Calculated properties

| Compound | Space group | System | Method | Remark | Result | observed |
|---|---|---|---|---|---|---|
| Li5OI3 | P4/mmm | - | PBE | - | total magnetic moment per atom 0.00 μB/atom | - |
| Y13Co6 | Im-3 | - | r2SCAN | - | calculated band gap 0.00 eV | - |
| CoMnO(AsO4) | C2/c | - | r²SCAN+U | - | heat of formation -1.61 eV atom⁻¹ | - |
| Sc2BrCl2 | C2/m | - | r²SCAN+rVV10 | - | total magnetic moment per atom 0.00 μB/atom | - |
| BaSmIr | P-421m | - | r2SCAN | 4f moments left out | total magnetic moment per atom 0.00 μB/atom | - |
| SrCr2S4 | Imma | - | r2SCAN | - | atomic volume 20.9 Å^3/atom | - |
| Na3Co2O5 | C2/m | - | r²SCAN+U | - | calculated band gap 1.38 eV | - |
| LiScGe2O6 | R3 | - | r2SCAN | - | calculated band gap 3.78 eV | - |
| Ti5O7Cl6 | C2 | - | r2SCAN | - | ρ 1.83 g/cc; E_hull (compound itself excluded from the hull) 69 meV per atom; cohesion energy 5.48 eV atom⁻¹ | - |
| MnRhAs | F-43m | - | PBE | - | atomic volume 16.5 Å^3/atom | MnRhAs (P-62m): volume = 15.02 Å³/atom (diffraction) |
| CaZn2N2 | P-3m1 | - | r²SCANh | - | atomic volume 12.2 Å^3/atom | - |
| Mn3P4 | C2/m | double counting: fixed, kelvin: 600 | PBEsol+DMFT at 600 K with a fixed double counting | - | DMFT magnetic-ion character of the band-edge states (lesser of the two edge values, 0 if there is no gap or a broad band defines it) 0.0 % | - |
| MgHfS2 | P63/mmc | - | r2SCAN | - | ρ 6.42 g/cc; E_hull (compound itself excluded from the hull) 110 meV per atom; cohesion energy 5.07 eV atom⁻¹ | - |
| zircon-type thorium germanate | - | - | r²SCAN+rVV10 | - | ρ 7.14 g/cc; E_hull (compound itself excluded from the hull) 19 meV per atom; cohesion energy 6.71 eV atom⁻¹ | density = 7.16 g/cm³ (zircon (β), X-ray density) |
| ordered Sn0.5Si0.5P | I-42d | - | HSE06 | - | total magnetic moment per atom 0.00 μB/atom | - |
| KCu2NbS4 | Ama2 | - | HSE06 | - | calculated Eg^dir 2.73 eV | - |